Simulation summary

| Crystal | Symmetry | System | observed | Theory | Remark | Result |
|---|---|---|---|---|---|---|
| Mn2AlSb | P21, #4 | +1.6% biaxial strain in (100), no Poisson relaxation | - | GGA-PBE | - | magnetic moment 1.09 μB/atom |
| ordered In0.5Al0.5N | Pna21, #33 | - | - | MACE-MPA-0 (machine-learned potential) | - | volume 13.0 Å³/atom |
| ZnGeN2 | R-3m, #166 | - | - | PET-OMAD-S (machine-learned potential) | - | bulk modulus 212 GPa |
| SiGe7 | Amm2 | -1% uniaxial strain along [010] | - | GFN1-xTB (tight binding) | - | energy relative to the unstrained cell 0.717 meV/atom; uniaxial stress, positive in tension -0.965 GPa |
| SbSBr | Pnma | +0.75% biaxial strain in the (001) plane | unstrained SbSBr (Pnma): volume = 26.75 Å³/atom (diffraction) | PET-OMAD-S+D3(BJ) (machine-learned potential) | - | volume 24.2 Å³/atom |
| SnWS4 | P2/m, #10 | - | - | r²SCAN | doubtful: it includes the strain energy of another functional's geometry | formation energy -0.47 eV/atom |
| ordered Al0.5Ga0.5N | P3m1, #156 | -3% biaxial strain parallel to (11-20) | - | BLYP | - | energy relative to the unstrained cell 24.28 meV/atom; mean in-plane stress, positive in tension -11.33 GPa |
| CdZnNbVO7 | P1 | -3% biaxial strain in the (001) plane, other dimensions held | - | GGA-PBE | - | mean distance to the nearest neighbour 1.814 Å; shortest distance from Nb to its first shell of neighbours 1.834 Å; longest distance from Nb to its first shell of neighbours 1.934 Å |
| YAlN2 | P3m1, #156 | - | - | AM05 | - | formation energy -1.41 eV/atom |
| AlB3N2P2 | Pmm2, #25 | - | - | GGA-PBEsol | - | hole mass (harmonic mean over directions) 0.358 m_e |
| GaAl2PAs2 | P3m1, #156 | P = 6 GPa | - | GGA-PBEsol | - | lowest optical phonon at the zone centre (negative if imaginary) 53.79 cm⁻¹; mean electronic relative permittivity 9.771 |
| CuZnO2 | R3m, #160 | - | - | PBE+U | - | density of states within about 0.2 eV of the Fermi level 0.557 states/eV per atom; mean Fermi velocity 2.701 10⁵ m/s |
| ZrTi2N3 | C2/m, #12 | Immm ordering | - | r²SCAN | - | volume 10.5 Å³/atom |
| BiNbO4 | I-4m2, #119 | - | - | RPBE | - | hole mass (harmonic mean over directions) 0.796 m_e |
| anti-CdI2-type Ti2O | - | +1% biaxial strain parallel to (0001) | - | rev-vdW-DF2 | - | density of states within about 0.2 eV of the Fermi level 0.370 states/eV per atom |
| ordered PtGa1.75Al0.25 | Amm2, #38 | - | - | GGA-PBEsol | - | density 10.35 g/cm³; mean distance to the nearest neighbour 2.557 Å; lattice constant a 4.219 Å; lattice constant b 8.320 Å; lattice constant c 11.85 Å; mean distance from the Pt site to its 8 nearest neighbours 2.565 Å |
| ordered AlAs0.5Sb0.5 | R3m, #160 | +6.75% shear deformation between [1-100] and [0001] | - | HSE06@PBE | - | calculated smallest direct gap 0.890 eV |
| ordered GeS0.25Se0.75 | Pm, #6 | - | GeS0.25Se0.75 (alloy, Pnma): band gap = 1.27 eV (nanostructure, diffuse reflectance) | rev-vdW-DF2 | - | calculated band gap 0.76 eV |
| TaNbMo2Co8 | P3m1, #156 | - | - | MACE-MPA-0 (machine-learned potential) | - | bulk modulus 220 GPa |
| Sn3Ge5C2 | Imm2 | +1.5% biaxial strain in the (001) plane | - | GGA-PBE | doubtful: the k-mesh, or the interpolation on it, may be too coarse | density of states within about 0.2 eV of the Fermi level 0.181 states/eV per atom |
| Co5PdNi4 | P3m1 | -2.25% biaxial strain in the (0001) plane | - | SevenNet-0 (machine-learned potential) | - | volume 11.1 Å³/atom |
| Mo | Fm-3m, #225 | - | Mo (Im-3m): volume = 15.57 Å³/atom (diffraction) | optB88-vdW | - | volume 16.0 Å³/atom |
| SnGeSeTe | Pmn21 | +1.5% biaxial strain in the (010) plane | - | vdW-DF-C09 | - | electron effective mass 0.23 m_e |
| VTaO4 | Cmc21, #36 | P = 5 GPa | - | r²SCAN+rVV10 | - | magnetic moment 0.33 μB/atom |